Formula, Space group, System, measured, Functional, Remark, Result
ordered Ta₀.₂₅Nb₀.₇₅W₀.₅Mo₁.₅, "Immm, #71", pressurized to 6 GPa, -, DFT-r2SCAN, -, volume 16.0 Å³ per atom
Ti2WSn, Cmcm, +1.5% shear strain between [010] and [001], -, DFT-PBEsol, -, density of states within about 0.2 eV of the Fermi level 0.409 states/eV per atom; energy relative to the unstrained cell 0.750 meV/atom; shear stress 0.887 GPa
ordered Zn₀.₇₅Cd₀.₂₅Se, "Cm, #8", -, -, PET-OMat-S (machine-learned potential), -, volume 25.1 Å³ per atom
HfZrTaS₆, "P3m1, #156", -, -, HSE06+D3(BJ), doubtful: it includes the strain energy of another functional's geometry, formation energy -1.59 eV per atom
Ga₄B₂P₅Sb, "P3m1, #156", -, -, DFT-r2SCAN, -, density of states within about 0.4 eV of the Fermi level 0.108 states/eV per atom
C₆H₈N₂O₄S, "P2₁/m, #11", -, -, DFT (LDA), doubtful, hole mass (harmonic mean over directions) 7.802 m_e
C₂₀H₂₀F₆O₄PS₁₂, "P-1, #2", -, -, HSE06+D3(BJ), -, density of states within about 0.4 eV of the Fermi level 0.059 states/eV per atom
Cd₄AsSe₂I, "C2, #5", -, -, revTPSS, doubtful: it includes the strain energy of another functional's geometry, energy relative to the I-42m order -3.905 meV/atom
Mn6O, P-31m, -, -, PET-OMat-S (machine-learned potential), doubtful: it relaxed to a cell whose proportions differ from the given one's by over 8%; without LO-TO splitting, highest zone-center phonon 302 cm⁻¹
SbCl₅, "P2₁/c, #14", pressurized to 2 GPa, -, r2SCAN+D4, doubtful, electron effective mass 2.52 electron masses
CF₄, "Cmc2₁, #36", pressurized to 2 GPa, -, HSE06+D3, -, theoretical smallest direct gap 12.20 eV
TaMnIr₂, "Pmmm, #47", -, -, MGGAC, not the ground state, density of states within about 0.4 eV of the Fermi level 0.644 states/eV per atom; largest spin moment on one atom 3.286 μB
Y₂O₂Te, "I4/mmm, #139", -, -, DFT-PBEsol, -, volume 18.6 Å³ per atom
C₅H₁₂Se₄, "I-4, #82", -, -, r2SCAN+rVV10, doubtful, lattice constant c 8.278 Å
La2Pd4GaAl3, P-4m2, "-3.6% uniaxial strain along [001], other dimensions held", -, DFT-r2SCAN, -, "density of states within about 0.2 eV of the Fermi level 0.550 states/eV per atom; uniaxial stress, positive in tension -5.466 GPa"
Cd₃Hg₄SSe₆, "Cm, #8", -, -, CAM-B3LYP, -, theoretical band gap 2.77 eV
In₃Ga₄SbAs₆, "Cm, #8", ε_biax = -2% in the (001) plane, -, DFT-r2SCAN, -, "energy relative to the unstrained cell 9.004 meV/atom; mean in-plane stress, positive in tension -2.781 GPa"
ZrPtSb, "Pnma, #62", -, -, DFT-r2SCAN, doubtful: it relaxed to a cell whose proportions differ from the given one's by over 8%, bulk modulus 144 GPa
H₄MnO₂Cl₂, "C2/m, #12", +1.5% uniaxial strain parallel to [001], -, DFT-PBEsol, not the ground state, magnetic moment 0.56 μB per atom
AgTe2O5, C2/c, +1.6% biaxial strain in the (001) plane, -, PBEsol+D3(BJ), -, density of states within about 0.4 eV of the Fermi level 0.249 states/eV per atom
NpSn3, P4/mmm, +1.5% biaxial strain in the (100) plane, "unstrained NpSn3 (AuCu3 type, Pm-3m): ordered moment = 0.29 μB (for Np, from Mössbauer effect, not neutrons)", PBEsol+SOC, -, "density of states within about 0.4 eV of the Fermi level 1.478 states/eV per atom; largest spin moment on one atom 3.243 μB; largest orbital moment on one atom, in size 2.959 μB"
Ta₅C₄N, "R-3m, #166", -, -, PET-OMat-S (machine-learned potential), -, elastic constant C44 165.8 GPa; Poisson's ratio (Hill average) 0.296; longitudinal speed of sound in a polycrystal 5.911 km/s; transverse speed of sound in a polycrystal 3.182 km/s; elastic Debye temperature 473.0 K
C₄H₆I₂N₂Zn, "Cmcm, #63", pressurized to 0.5 GPa, "C4H6I2N2Zn (Cmcm) at ambient pressure: volume = 17.37 Å³/atom (220 K, diffraction)", DFT (LDA), -, volume 14.9 Å³ per atom
Ta₄RuCo₇, "P2/m, #10", -, -, DFT-r2SCAN, -, density of states within about 0.4 eV of the Fermi level 1.019 states/eV per atom; spin polarisation near the Fermi level -5.14 %; largest spin moment on one atom 1.514 μB